How well do first-principles methods describe Sm2O2S (P-3m1)?

Volume. Calculations give 17.75 Å³/atom with DFT-r2SCAN, 18.03 Å³/atom with SevenNet-0 (machine-learned potential), 17.97 Å³/atom with MACE-MPA-0 (machine-learned potential), 16.92 Å³/atom with DFT-PBEsol, 17.62 Å³/atom with DFT-HSE06 and 17.95 Å³/atom with PET-OMat-S (machine-learned potential). Measurements give 17.64 Å³/atom (diffraction) and 17.56 Å³/atom (diffraction).

Lattice constant a. Calculations give 3.844 Å with DFT-PBEsol. Experiment gives 3.885 Å (powder, XRD pattern fitting), 3.893 Å (powder XRD), 3.893 Å (diffraction) and 3.893 Å (La2O3 type).